Computed values

- MnZn [Pm-3m], (110) slab, thickness t = 8.5 Å: WC (remark: not the ground state) density of states within about 0.2 eV of the Fermi level 0.915 states/eV per atom, spin polarisation near the Fermi level -60.72 %, largest spin moment on one atom 3.393 μB
- Janus SnSSe [P3m1]: r2SCAN+D3(BJ) (remark: doubtful) hole mass (harmonic mean over directions) 0.695 m_e
- reidite (ZrSiO4) [I41/a], (001) surface, 5.2 Å film: GGA-PBE calculated smallest direct gap 4.244 eV
- CrSi2-type TaGe2, (0001) slab, thickness t = 4.5 Å: PET-MAD-S 1.6 (machine-learned potential) surface energy 1.6 J/m²
- SnGeSb2Te5 [Cm], (010) slab, thickness t = 12.2 Å: GGA-PBEsol surface energy 0.2 J/m²
- NiP2O6 [P-31m], (11-20) surface, 9.0 Å film: GGA-PBEsol (remark: not the ground state) mean distance to the nearest neighbour 1.676 Å, distance between the film's outermost nuclei 8.846 Å, shortest distance between two atoms 1.556 Å
- Pb2SnTiO6 [R3m], neutral Sn-on-Pb antisite (site 1 of 2), 30-atom cell: GGA-PBEsol mean outward shift of the defect site's first shell of neighbours -0.046 Å, largest shift of a host atom 0.061 Å
- Ti5CoIn2N2 [I4/mmm]: SevenNet-l3i5 (machine-learned potential) (remark: not the ground state; doubtful: the cell and its end members may not have kept one structure) energy of mixing from Ti3InN and Co3InN in the Pm-3m structure 31.38 meV/atom
- Nb6PbSn [Pm-3], neutral Pb antisite on the Nb site, 32-atom host supercell, chemical potentials taken from the elemental phases: GGA-PBE defect formation energy 1.2 eV
- wurtzite MgO, (10-10) slab, thickness t = 11.4 Å: PBEsol+D3(BJ) (remark: doubtful: it includes the strain energy of another functional's geometry) surface energy 1.9 J/m² [expt.: MgO (Fm-3m): mean surface energy = 1.2 J/m² (approximate)]
- ZnSiAs2 [R3m], Ag substituting for Zn, substituted fraction x = 1/7: PET-MAD-S 1.6 (machine-learned potential) substitution energy 1.6 eV
- WS2, Br substituting for S in a sheet, substituted fraction x = 1/24: GGA-PBEsol calculated widest gap near the Fermi level 1.675 eV, calculated gap between filled and empty levels 0.000 eV
- ZrV2O6H2, neutral missing vanadium atom in a sheet, periodic cell with 33 atoms: HSE06 hybrid DFT calculated gap between filled and empty levels 2.414 eV, net spin moment of the cell 1 μB, largest spin moment on one atom 0.528 μB
- NiB [Cmcm], (001) slab, thickness t = 10.4 Å: GGA-PBEsol work function 5.3 eV
- ordered Al0.5In0.5N [R3m], neutral Al antisite on the In site, periodic cell with 28 atoms: GGA-PBEsol mean outward shift of the defect site's first shell of neighbours -0.203 Å, largest shift of a host atom 0.224 Å
- HfN [I4/mmm]: RPBE volume 12 Å³ per atom [expt.: HfN (Fm-3m): volume = 11.53 Å³/atom (diffraction)]
- ordered Cd0.5Zn0.5S0.5Se0.5 [P3m1], I substituting for S, substituted fraction x = 1/9: BLYP+D3 calculated widest gap near the Fermi level 0.798 eV, calculated gap between filled and empty levels 0.000 eV [expt.: Cd0.5Zn0.5S0.5Se0.5 (wurtzite, P63mc): band gap = 2.45 eV (film, 300 K, optical transmission)]
- MgSnN2 [R3m], (11-20) slab, thickness t = 10.1 Å: DFT-LDA calculated smallest direct gap 0.189 eV [expt.: bulk MgSnN2 (alloy, Fm-3m): band gap = 2.3 eV]
- TiVGeSi3 [C2], (100) slab, thickness t = 6.2 Å: GGA-PBE density of states within about 0.2 eV of the Fermi level 0.682 states/eV per atom
- MoSeTe [Cm], sheet, 3 layers: DFT-LDA (remark: doubtful: it includes the strain energy of another functional's geometry) cleavage energy 0.2 J/m²
- calcite-type NiCO3: GGA-PBEsol lattice constant a 4.575 Å, lattice constant c 14.47 Å [expt.: a = 4.608, c = 14.805 Å (calcite type)]
- HgZn2Se3 [Imm2], (100) slab, thickness t = 6.1 Å: HSE06@PBE calculated band gap 2.3 eV
- Ge2Si [C2/m], Mn substituting for Si (next to 4 Ge), Mn doping level: 25%: PBEsol0 calculated gap between filled and empty levels 0.000 eV, net spin moment of the cell 3 μB, largest spin moment on one atom 3.903 μB
- LaSiGeTaO8 [I-4m2]: r2SCAN+D3(BJ)-ATM energy of formation -2.8 eV per atom